1. uranium bismuth oxide (UBi₂O₆) (P-3m1): GGA-PBEsol low-frequency dielectric constant 44.1
2. Cu2GaScO4 (P-3m1): GGA-PBEsol low-frequency dielectric constant 12.0
3. Li3N (P6/mmm), -2% biaxial strain in the (0001) plane: r²SCAN low-frequency dielectric constant 9.4; vs experimental value: unstrained Li3N (P6/mmm): static permittivity 10.5 (in the basal plane, infrared reflectivity)
4. cesium lithium chloride (CsLi₂Cl₃) (P-4m2): GGA-PBEsol low-frequency dielectric constant 6.0